Task: estimate the r²SCAN result for HfV$_2$C$_3$ in P-3m1, no. 164.
Answer: phonon contribution to the basal-plane electrical resistivity at 300 K 88.92 uOhm cm, ρ$_c$ (phonon-limited, 300 K) 76.25 uOhm cm, e-ph coupling constant 1.046 and electron mean free path at 300 K 3.021 nm

Task: estimate the GGA-PBEsol result for NaTi2BiO6 in R3.
Answer: min. optical phonon freq. at Γ (imag. as negative) 101.2 1/cm, orientationally averaged electronic relative permittivity ε$_r$,∞ 6.674, directionally averaged long-wavelength refractive index 2.583 and birefringence (n$_e$ − n$_o$) -0.216
As measured, NaTi2BiO6 (alloy, R3c) has a refractive index of 2.321 (film, transmission fringes).